Simulation summary

| crystal | symmetry | case | measured | theory | result |
|---|---|---|---|---|---|
| Mn5Si3-type Si3Zr5 | - | - | - | LDA | density of states N(E) averaged over approximately EF ± 0.4 eV 0.508 states/eV per atom |
| CdSSeZn | P3m1, trigonal | +2% isotropic strain within the (0001) plane | Cd0.5Zn0.5S0.5Se0.5 (wurtzite, P63mc): band gap = 2.43 eV (film, 300 K, optical transmission) | GW (G0W0 from PBE) | calculated energy gap 1.3 eV |
| O2Si | Fd-3m, cubic | +0.5% isotropic strain within the (111) plane | - | PBEsol | lowest zone-center optical phonon frequency (negative if imaginary) -73.57 cm-1 |
| Al2GaIn3N6 | Cm, monoclinic | -3% strain applied along the [100] axis | - | HSE06@PBE | calculated energy gap 1.7 eV |